When Ga5Al3PSb7 [#25] is calculated with r²SCAN+rVV10 (remark: doubtful: it includes the strain energy of another functional's geometry), the E_f is -0.2 eV/atom. When brannerite-type ZnV2O6 [C2/m] is calculated with mBJ, the computed smallest direct gap is 2.712 eV. In experiments on ZnV2O6 (C2/m), the smallest direct gap is 2.6 eV (powder, diffuse reflectance). When YSc2Al2N5 [C2/m] is calculated with DFT-PBEsol, the directional harmonic mean hole mass ⟨1/m_h*⟩⁻¹ is 0.459 m_0. When wurtzite InP [P63mc] (+1.5% shear strain between [0001] and [1-100]) is calculated with optB86b-vdW, the m_e* is 0.05 m_0. When InP (P63mc) is measured, the electron mass is 0.078 m_e (nanostructure, along c, magneto-photoluminescence up to 29 T). When Sb4S3 [#166] is calculated with DFT (LDA), the average DOS within approximately ±0.4 eV of the Fermi level is 0.112 states/eV per atom. We ran DFT-r2SCAN on Sc2C2N4O [#15] and found that its E_f is -1.3 eV/atom. We ran DFT-PBEsol on MgSn3N [#221] and found that its E_f is 0.3 eV/atom. We ran SevenNet-l3i5+D3(BJ) (machine-learned potential) on Na3SbTe4 [#217] and found that its bulk modulus B is 14 GPa. When La2NiVO6 [#148] (at 3 GPa) is calculated with PBEsol+DMFT, the maximum long-time d-shell magnetic moment in the paramagnetic phase is 1.835 μB and the instantaneous d-shell moment (maximum over sites) is 1.889 μB. When Cd2Hg3Te5 [R3m] is calculated with PBEsol0 (remark: doubtful: differences from other cells or methods may come from unequal k-meshes, smearings or other settings), the computed smallest direct gap is 0.682 eV. When C4H12CuN2O4 [#14] is calculated with optB86b-vdW+U, the largest atomic spin magnetic moment is 0.678 μB. When Li2MnCl4 [#121] is calculated with DFT-r2SCAN, the net magnetic moment μ is 0.7 μ_B/atom. We ran DFT-HSE06 on Cd6S5Te [#146] (+1% uniaxial strain along [1-100]) and found that its computed smallest direct gap is 1.872 eV, its directional harmonic mean hole mass ⟨1/m_h*⟩⁻¹ is 0.506 m_0, its energy relative to the unstrained structure is 0.348 meV atom⁻¹ and its σ_uniaxial (tensile > 0) is 0.490 GPa. When FeCo3Ni [#11] (on the lattice of FeCo3Pt) is calculated with DFT-HSE06, the net magnetic moment μ is 2.0 μ_B/atom. We ran rVV10 on C6H2Cl4 [P21/c] and found that its directional harmonic mean hole mass ⟨1/m_h*⟩⁻¹ is 2.485 m_0. When Ta4Zr3W [#123] is calculated with PET-OMAD-S (machine-learned potential), the average volume per atom is 19 Å^3/atom. When NiRu7 [#187] is calculated with DFT-r2SCAN, the average DOS within approximately ±0.2 eV of the Fermi level is 1.088 states/eV per atom. When Al3Sb2As [#63] (+1.2% uniaxial strain along [001]) is calculated with DFT-PBEsol, the average volume per atom is 22 Å^3/atom. When Li2O [#136] is calculated with DFT (LDA) (remark: doubtful: it includes the strain energy of another functional's geometry), the E_f is -2.1 eV/atom. As measured, Li2O (Fm-3m) has a formation enthalpy of -143.1 kcal/mol (298.15 K). We ran OFR2 on CaRhCl6 [R-3] (+3.38% shear strain between [0001] and [11-20]) and found that its average DOS within approximately ±0.2 eV of the Fermi level is 0.827 states/eV per atom. When MgPb3TeSe3 [Pm] is calculated with PET-OMAD-S (machine-learned potential) (remark: without LO-TO splitting), the highest optical phonon frequency at Γ is 191 1/cm. When a sheet of B2NSb is calculated with DFT (LDA), the ionization potential is 4.7 eV. When YAg4In [#65] is calculated with DFT-PBEsol, the average volume per atom is 20 Å^3/atom. We ran DFT-r2SCAN on Ca4CuO5 [#87] and found that its D_calc is 3.885 g/cc, its mean nearest-neighbour distance is 2.237 angstrom and its ⟨d_NN⟩ (Cu site, 6-fold coordination) is 2.268 angstrom. When Cr3Si-type V3Ni (-3% uniaxial strain along [111]) is calculated with PET-OMAD-S (machine-learned potential), the average volume per atom is 12 Å^3/atom. We ran DFT-r2SCAN on Fe10CoNi [#2] and found that its average volume per atom is 12 Å^3/atom. We ran DFT-r2SCAN on Hf6CoGa2 [#189] (at 4 GPa) and found that its (V − V_0)/V_0 is -2.897 %. We ran HISS on Ni7Ge [P-6m2] (remark: doubtful) and found that its average volume per atom is 12 Å^3/atom. When C12H14Cl2N2O8 [#2] (at 1.5 GPa) is calculated with r²SCAN+rVV10, the average volume per atom is 9 Å^3/atom. As measured, C12H14Cl2N2O8 (P-1) at ambient pressure has a volume of 10.17 Å³/atom (120 K, diffraction). We ran DFT-PBEsol on CaPbTi2O6 [P4mm] and found that its bulk modulus B is 97 GPa. We ran DFT-PBEsol on Pt6Te5S [#155] and found that its average volume per atom is 21 Å^3/atom. We ran SCAN on Ti4RuAu [#123] (+3.6% uniaxial strain along [001]) (remark: doubtful) and found that its energy relative to the unstrained structure is 8.371 meV atom⁻¹.